Within r²SCAN, Al3N2As (P6_3mc, #186) (at the lattice parameters of Ga3N2As) is found to have a DOS within ~0.4 eV of EF of 0.083 states/eV per atom.

Within PBEsol, ScNiGe (Pnma, #62) (at the lattice parameters of TiNiGe) is found to have a DOS within ~0.4 eV of EF of 0.478 states/eV per atom.

Mn3GaC (Pm-3m) was studied in LDA, where its DOS within ~0.4 eV of EF equals 1.054 states/eV per atom, its spin polarization ratio near the Fermi energy equals -34.10 % and its highest spin moment of any atom equals 1.916 μB. When Mn3GaC (Pm-3m) is measured, the ordered moment is 1.8 μB (for Mn, neutron diffraction).

Within PBEsol, Ca2LaInO (P4/mmm, #123) is found to have a DOS within ~0.4 eV of EF of 0.342 states/eV per atom and a maximum zone-centre vibrational frequency of the computational cell of 306.1 cm⁻¹.